DFT results

wurtzite gallium(III) phosphide (P6₃mc)
functional: HSE06
V/N: 20.3 Å3/atom
expt.: GaP (F-43m): volume = 20.24 Å³/atom (diffraction)